Simulation summary

| compound | space group | system | experiment | functional | result |
|---|---|---|---|---|---|
| HoTlIn6 | #123 | - | - | a learned potential, at 300 K with vibrations, on a structure that the potential relaxed and DFT didn't | volume at 300 K from a machine-learned potential including vibrational effects 25.46 A^3/atom |
| Cs3NaTe2 | #63 | - | - | GGA-PBEsol | formation energy -0.97 eV/atom |
| Na2ZnSn5 | #122 | - | - | r²SCAN | formation energy -0.13 eV/atom |
| CuSi3P4 | I-42m | - | - | r²SCAN | mass density 3.15 g cm⁻³; energy relative to competing phases 78 meV per atom; cohesive energy 4.11 eV/atom; D(EF) 0.34 per eV per atom |
| Tl2Cr2O7 | #15 | - | - | r2SCAN+rVV10 | magnetic moment per atom 0.00 μB per atom |
| K10Na9Cl19 | #12 | - | - | r2SCAN+rVV10 | mass density 2.10 g cm⁻³; energy relative to competing phases 40 meV per atom; cohesive energy 3.35 eV/atom |
| Ac2O2Te | I4/mmm | temperature: 300, carriers: holes, doping: 19 | - | derived from HSE06 and from r2SCAN's bands with HSE06's correction to the gap (with spin-orbit coupling) | calculated Eg^SOC 2.64 eV |
| beta-LiGaO2 | - | - | band gap 5.6 eV (orthorhombic) | evGW0 from r2SCAN | smallest direct gap from eigenvalue self-consistent GW0 6.54 eV |
| Li2HfCl6 | #148 | - | - | the Bethe-Salpeter equation (on r2SCAN's bands) | total oscillator strength of the lowest bright exciton 0.15 per nm³; singlet–triplet exchange splitting of the lowest exciton 234.3 meV; f_osc (first bright exciton, optimal polarization) 0.2 per nm³; Eb^BSE (lowest singlet exciton) 1.852 eV; energy of the first bright exciton relative to the lowest singlet exciton 81 meV; E(first non-dark singlet) − E(S1) 81 meV |
| Th3C2N | #164 | - | - | GGA-PBEsol | volume 18.2 A^3/atom |
| NaLiW2N2F8 | #81 | - | - | HSE06 | calculated band gap Eg 4.07 eV |
| ZnTe | - | - | - | r2SCAN+rVV10 | inverse effective permittivity 1/ε(∞) − 1/ε(0) for cooling by polar phonon emission 0.0307 |
| CsBeNbO4 | #216 | - | - | r2SCAN+rVV10 | volume 18.3 A^3/atom |
| SrMg2Pt2 | I4/mmm | - | - | r2SCAN, from the optical spectrum | Drude plasma energy ħω_p 5.20 eV |
| SrGaGe | #156 | - | - | r²SCAN | mass density 5.10 g cm⁻³; energy relative to competing phases 13 meV per atom; cohesive energy 3.46 eV/atom; D(EF) 0.38 per eV per atom |
| CaGeP2S6 | Pc | - | - | r²SCAN | maximum longitudinal piezoelectric constant e33 0.73 C/m2; highest longitudinal piezoelectric charge constant 13.8 pC/N; maximum longitudinal piezoelectric voltage coefficient 114.3 mV m/N; largest shear piezoelectric strain constant 27.7 pC/N; dh 16.9 pC/N; maximum electromechanical coupling coefficient k_t² 6.0 % |
| Sr3RuRh5P6 | C2 | - | - | GGA-PBEsol | square-wire resistivity ρ (w = 8 nm, T = 300 K) 183.8 μΩ·cm |
| Y2C2HCl | #12 | - | - | r2SCAN+rVV10 | mass density 4.04 g cm⁻³; energy relative to competing phases 7 meV per atom; cohesive energy 5.71 eV/atom; D(EF) 0.19 per eV per atom |
| LaSeF | #194 | - | - | r2SCAN+rVV10 | volume 20.9 A^3/atom |
| D022 VPt3 | I4/mmm | - | volume 14.58 Å³/atom (diffraction) | r²SCAN | volume 14.7 A^3/atom |
| NaY3SiS7 | #173 | - | - | r2SCAN+rVV10, for one domain at 0 K | magnitude of d33 along [001] 40.5 pC/N |
| LiLaGe2 | #62 | - | - | r2SCAN+rVV10 | mass density 5.66 g cm⁻³; energy relative to competing phases -66 meV per atom; cohesive energy 4.29 eV/atom; D(EF) 0.23 per eV per atom |
| KTh2Te6 | #38 | - | - | PBEsol, Reuss's bound at 300 K | bulk modulus in the Reuss approximation at 300 K calculated with the PBEsol functional 25 GPa |
| CsGeI3 | #160 | - | band gap 1.63 eV | HSE06 | calculated minimum direct band gap 1.09 eV |